## Sr$_2$MgH$_6$ in P$\bar{3}$m1
PW91 results
calculated widest DOS gap near the Fermi level E$_F$: 2.766 eV
calculated occupied-unoccupied gap: 2.766 eV

## WMoO6 in P4mm, neutral O vacancy (next to 1 Mo), 32-atom cell
HSE06 results
calculated widest DOS gap near the Fermi level E$_F$: 1.100 eV
calculated occupied-unoccupied gap: 0.000 eV

## MnBr2, Li substituting for Mn in a sheet, 25% Li
LDA (VWN) results
calculated widest DOS gap near the Fermi level E$_F$: 0.968 eV
calculated occupied-unoccupied gap: 0.000 eV

## ZrNCl in R$\bar{3}$m, neutral Cl monovacancy, calculated in a cell of 24 atoms
PBE+D3(BJ) results
calculated widest DOS gap near the Fermi level E$_F$: 1.869 eV
calculated occupied-unoccupied gap: 0.000 eV
experimental value: undoped ZrNCl (R-3m): band gap = 2.5 eV

## MgO in Fm-3m, Sb substituting for Mg, 1 in 16
HSE06 results
calculated widest DOS gap near the Fermi level E$_F$: 3.689 eV
calculated occupied-unoccupied gap: 0.000 eV
total spin moment per cell: 1 Bohr magnetons
largest local magnetic moment (spin contribution): 0.254 Bohr magnetons
experimental value: undoped MgO (Fm-3m): band gap = 7.8 eV (direct)

## InGa$_3$O$_6$ in Cm, Pb substituting for Ga (site 2 of 3), 16.7% Pb-doped
PBE results
calculated widest DOS gap near the Fermi level E$_F$: 1.374 eV
calculated occupied-unoccupied gap: 0.000 eV
experimental value: (In0.25Ga0.75)2O3 (alloy): band gap = 4.55 eV (PLD film)

## PtSnS in P2$_1$3, Te substituting for S, 1 of 8 replaced
PBE results
calculated widest DOS gap near the Fermi level E$_F$: 0.505 eV
calculated occupied-unoccupied gap: 0.505 eV

## Mg3Ti2O7 in Cmc21
r2SCAN results
calculated widest DOS gap near the Fermi level E$_F$: 3.304 eV
calculated occupied-unoccupied gap: 3.304 eV

## AlGaN$_2$ in P3m1
PBE0@PBE results
calculated widest DOS gap near the Fermi level E$_F$: 4.818 eV
calculated occupied-unoccupied gap: 4.818 eV

## C40 CrSi$_2$, Nb substituting for Cr, 1 of 9 replaced
mBJ results
remark: doubtful: the moment doesn't fit the electron count, so bands are partly filled on this k-mesh
calculated widest DOS gap near the Fermi level E$_F$: 0.236 eV
calculated occupied-unoccupied gap: 0.000 eV
experimental value: undoped CrSi2 (P6222): band gap = 0.3 eV (approximate value)

## BaTlSiH in P3m1, neutral Ba vacancy, 36-atom cell
PBEsol results
calculated widest DOS gap near the Fermi level E$_F$: 0.246 eV
calculated occupied-unoccupied gap: 0.000 eV

## Ba$_2$ZrHfO$_6$ in P4/mmm, neutral O monovacancy (next to 2 Zr), calculated in a cell of 30 atoms
HSE06@PBE results
calculated widest DOS gap near the Fermi level E$_F$: 3.643 eV
calculated occupied-unoccupied gap: 1.079 eV

## W$_4$S$_7$Se in P3m1
r2SCAN results
calculated widest DOS gap near the Fermi level E$_F$: 0.859 eV
calculated occupied-unoccupied gap: 0.859 eV

## ZrTi$_3$O$_8$ in P2, neutral O monovacancy (site 1 of 4), calculated in a cell of 24 atoms
HSEsol results
calculated widest DOS gap near the Fermi level E$_F$: 3.046 eV
calculated occupied-unoccupied gap: 1.191 eV

## Si$_2$GeSn in R3m, neutral Ge antisite on the Sn site, calculated in a cell of 28 atoms
HSE06 results
calculated widest DOS gap near the Fermi level E$_F$: 0.759 eV
calculated occupied-unoccupied gap: 0.759 eV

## Rb$_2$Sn$_2$O$_3$ in R$\bar{3}$m, neutral O monovacancy, calculated in a cell of 28 atoms
HSE06 results
calculated widest DOS gap near the Fermi level E$_F$: 1.330 eV
calculated occupied-unoccupied gap: 1.330 eV

## SiGe in P1
r2SCAN results
calculated widest DOS gap near the Fermi level E$_F$: 0.722 eV
calculated occupied-unoccupied gap: 0.722 eV
experimental value: Si0.5Ge0.5 (alloy, amorphous): optical gap = 1.45 eV (film, hydrogenated a-Si,Ge:H, about 50 at.% Ge, glow discharge, Tauc plot)

## Ge$_2$Si in I$\bar{4}$m2
GFN1-xTB (tight binding) results
calculated widest DOS gap near the Fermi level E$_F$: 0.294 eV
calculated occupied-unoccupied gap: 0.294 eV

## LaCuOS in P4/nmm
r2SCAN results
calculated widest DOS gap near the Fermi level E$_F$: 1.995 eV
calculated occupied-unoccupied gap: 1.995 eV
experimental value: band gap = 3.14 eV (tetragonal, direct)

## WMoS$_3$Se in P3m1, Fe substituting for Mo, 1 of 4 replaced
PBE0 results
calculated widest DOS gap near the Fermi level E$_F$: 0.724 eV
calculated occupied-unoccupied gap: 0.724 eV
total spin moment per cell: 2 Bohr magnetons
largest local magnetic moment (spin contribution): 2.988 Bohr magnetons

## MgSO$_4$ in Cmcm, neutral S monovacancy, calculated in a cell of 36 atoms
HSE06@PBE results
calculated widest DOS gap near the Fermi level E$_F$: 6.151 eV
calculated occupied-unoccupied gap: 6.151 eV

## ZrSi$_5$N$_8$ in I$\bar{4}$, Bi substituting for Si (site 1 of 2), 1 of 10 replaced
PBE results
calculated widest DOS gap near the Fermi level E$_F$: 1.670 eV
calculated occupied-unoccupied gap: 0.000 eV

## CdBr$_2$, neutral Cd monovacancy in a sheet, calculated in a cell of 36 atoms
PBEsol results
calculated widest DOS gap near the Fermi level E$_F$: 3.357 eV
calculated occupied-unoccupied gap: 0.038 eV

## Ga$_3$AlP$_4$ in Pmm2, neutral Al antisite on the Ga site (site 2 of 2), calculated in a cell of 32 atoms
HSE06@PBE results
calculated widest DOS gap near the Fermi level E$_F$: 2.336 eV
calculated occupied-unoccupied gap: 2.336 eV